DFT results

Te2V (P63mc, #186), P = 1 GPa; rev-vdW-DF2; (V − V_0)/V_0: -3.110 %
Al5As4B2Bi3 (R3m, #160); PET-OMAD-S (machine-learned potential); mean atomic volume: 23.4 A^3/atom
Fe2MgMnN (P4/mmm, #123), (001) biaxial strain, ε = +1%; DFT (r2SCAN) (remark: doubtful: it relaxed to a cell whose proportions differ from the given one's by over 8%); average DOS within approximately ±0.2 eV of the Fermi level: 0.499 states/eV per atom; spin polarization P close to the Fermi level: -77.86 %; max. atomic spin moment m_s: 3.264 μB; orbital magnetic moment μ_L of the most magnetic species: 0.038 μB; total energy per atom referenced to zero strain: 2.900 meV/atom; average of the two in-plane principal stresses (tension taken as positive): 3.561 GPa
CdCl2-type Cl2Co; GW (G0W0@r2SCAN); theoretical electronic band gap: 3.33 eV; vs lab value: optical gap 3.35 eV (single crystal, charge-transfer absorption edge)